Compound	Symmetry	Case	experiment	Functional	Remark	Result
ZrTi4NbN6	P3m1	-	-	HSE12	-	calculated band gap 0.00 eV
Ti3NbCN3	Pmm2	-	-	TM	-	average DOS within approximately ±0.2 eV of the Fermi level 0.390 states/eV per atom
ordered Sr0.5Ca0.5RuP	Imma	-	-	GAM	-	mean atomic volume 22.5 A^3/atom
Cd2PbS2Te	I-4m2	keeping the Cd2HgS2Te lattice	-	SevenNet-l3i5 (machine-learned potential)	without LO-TO splitting	highest-frequency Γ mode without LO–TO splitting 264 cm^-1
BaCoIrCu	Cm	-	-	r2SCAN+rVV10	doubtful: it includes the strain energy of another functional's geometry	formation energy referenced to the R3m phases of BaIr2Cu and BaCo2Cu -64.35 meV/atom
ordered TiSi0.5Ge0.5	Amm2	-	-	r²SCAN	-	calculated band gap 0.00 eV
ordered W0.5Mo0.5Se2	Cm	under an applied pressure of 2 GPa	-	HSE06+D3	-	longest W–X distance (X = first-shell neighbor) 2.506 Å; volume change -4.748 %
BaInGaTe4	P-42m	-	-	r²SCAN	-	average electron effective mass 0.25 m0
Sn3PtS3Se5	P3m1	-	-	r2SCAN+rVV10	-	a 3.733 Å; lattice parameter c 23.68 Å; ρ 6.055 g cm⁻³; average nearest-neighbor distance ⟨d_NN⟩ 2.601 Å
Mg2RuInGa2	C2/m	-	-	LDA	-	calculated band gap 0.00 eV
rutile SnO2	P42/mnm	-	volume 11.91 Å³/atom (diffraction)	PET-OMAD-S (machine-learned potential)	-	mean atomic volume 12.2 A^3/atom
TlNbO3	P4mm	-	-	r²SCAN	-	lowest optical-branch frequency at the BZ center (negative for an imaginary mode) 71.82 cm^-1
NiAuSn4	P4/mmm	-	-	GGA-PBEsol	-	mean atomic volume 22.3 A^3/atom
CoNiCuIn	Pmmm	-	-	HSE	doubtful: the cell and its end members may not have kept one structure	formation energy referenced to the P4/mmm phases of Ni2CuIn and Co2CuIn -15.11 meV/atom
NiAs-type ScTe	-	-	-	r2SCAN+SOC	-	average DOS within approximately ±0.2 eV of the Fermi level 0.774 states/eV per atom
InTe	R-3m	under biaxial strain of -1.6% in the (0001) plane	-	r2SCAN+rVV10	-	total energy per atom referenced to zero strain 4.098 meV/atom; half-trace of the in-plane stress tensor (compression negative) -1.102 GPa
AuPdSn	P4/nmm	-	-	vdW-DF-C09	-	calculated band gap 0.00 eV
ordered BaS0.75Te0.25	Pmmm	-	-	LDA	-	mean atomic volume 33.4 A^3/atom
BaCaSiS4	P21/m	-	-	AM05	-	directionally averaged hole effective mass (harmonic mean) 0.962 m0
Ti2TaAl5	Pmmm	-	-	GGA-PBEsol	-	lowest optical-branch frequency at the BZ center (negative for an imaginary mode) 143.1 cm^-1; total EPC strength λ 0.235; electronic MFP λ_e (T = 300 K) 11.28 nm
CrCo2	Immm	-	-	r²SCAN	doubtful	heat of formation 0.22 eV atom⁻¹
Hf2ZrCu	P4/mmm	-	-	LDA	-	mean atomic volume 18.4 A^3/atom
ordered Hf1.5Zr0.5MoN3	P-6m2	-	-	rVV10	-	calculated band gap 0.00 eV
Mg5Cu	P-62m	-	-	LDA	-	average DOS within approximately ±0.2 eV of the Fermi level 0.275 states/eV per atom